We ran r2SCAN+D3(BJ) on LiYCl4 (space group C2/m) (-1% uniaxial strain along [010]) and found that its cell volume per atom is 24.8 Å3/atom.
We ran SevenNet-l3i5 (machine-learned potential) on tetragonal Ir3Zn (space group P4/mmm) and found that its cell volume per atom is 14.6 Å3/atom.
When stannite-type Cu2HgSnTe4 is calculated with PBE0, the cell volume per atom is 30.3 Å3/atom.
When hexagonal Au2NiSn2 (space group P-6m2) is calculated with HSE12, the cell volume per atom is 18.9 Å3/atom.
When hexagonal In3Ru2Sc3 (space group P-62m) is calculated with PET-MAD-S 1.6 (machine-learned potential), the cell volume per atom is 19.6 Å3/atom.
Measurements on InLiSn (F-43m) find a volume of 24.80 Å³/atom (diffraction). We ran r²SCAN on cubic InLiSn (space group F-43m) and found that its cell volume per atom is 22.8 Å3/atom.
We ran r²SCAN on Pd4PtAg4 (space group I4/mmm) (+2% uniaxial strain along [001]) and found that its cell volume per atom is 15.9 Å3/atom.
Experimentally, Br2K4O (I4/mmm) has a volume of 31.25 Å³/atom (diffraction). When anti-K2NiF4-type Br2K4O is calculated with r²SCAN, the cell volume per atom is 31.3 Å3/atom.
We ran GFN1-xTB (tight binding) on orthorhombic ordered Sn0.5Ge0.25Si0.25 (space group Pmm2) and found that its cell volume per atom is 27.6 Å3/atom.
We ran OFR2 on orthorhombic Au3Ca2Ga (space group Pmm2) and found that its cell volume per atom is 21.6 Å3/atom.
Measurements on Y2S3 (P21/m) find a volume of 23.57 Å³/atom (293 K, diffraction). When trigonal Y2S3 (yttrium sulfide) (space group P-3m1) is calculated with PET-MAD-S 1.6 (machine-learned potential), the cell volume per atom is 23.6 Å3/atom.
When cubic Au2GaMn (space group Fm-3m) is calculated with PBEsol, the cell volume per atom is 15.8 Å3/atom.
Experimentally, CdSr (Pm-3m) has a volume of 32.07 Å³/atom (diffraction). We ran PBEsol on B2 CdSr and found that its cell volume per atom is 31.4 Å3/atom.
When tetragonal Au3PY (space group I4mm) is calculated with PBEsol, the cell volume per atom is 19.0 Å3/atom.
When monoclinic Cl4Fr2INa3 (space group Cm) is calculated with PBEsol, the cell volume per atom is 32.7 Å3/atom.
When rhombohedral ordered Hg0.75Zn0.25Se (space group R3m) is calculated with PET-OMat-S (machine-learned potential), the cell volume per atom is 29.0 Å3/atom.
We ran PET-OMat-S (machine-learned potential) on tetragonal Fe2NiPt5 (space group I4/mmm) and found that its cell volume per atom is 14.3 Å3/atom.
As measured, Hg2Sr (P6/mmm) has a volume of 27.13 Å³/atom (diffraction). We ran PBEsol on orthorhombic Hg2Sr (space group Cmmm) (remark: doubtful: the cell's symmetry or starting geometry may have kept it from a lower structure) and found that its cell volume per atom is 27.6 Å3/atom.
Experiment gives unstrained SiO2 (P3221) a volume of 12.57 Å³/atom (diffraction). When β-cristobalite silica (space group I-42d) (-0.8% biaxial strain in the (001) plane) is calculated with non-SCC DFTB (tight binding), the cell volume per atom is 13.9 Å3/atom.
When triclinic BrI2 (space group P1) is calculated with PET-OMAD-S+D3(BJ) (machine-learned potential), the cell volume per atom is 35.9 Å3/atom.
We ran r2SCAN+rVV10 on tetragonal CuNi2Zn4 (space group I4/mmm) and found that its cell volume per atom is 13.0 Å3/atom.
We ran PET-OMat-S (machine-learned potential) on orthorhombic Al3Cu2Sn (space group Fmm2) and found that its cell volume per atom is 16.4 Å3/atom.
We ran PET-MAD-S 1.6+D3(BJ) (machine-learned potential) on trigonal ordered W0.75Mo0.25S0.75Se1.25 (space group P3m1) (at 3 GPa) and found that its cell volume per atom is 18.5 Å3/atom.
When rhombohedral Fe3VZr2 (space group R-3m) is calculated with MACE-MPA-0 (machine-learned potential), the cell volume per atom is 15.0 Å3/atom.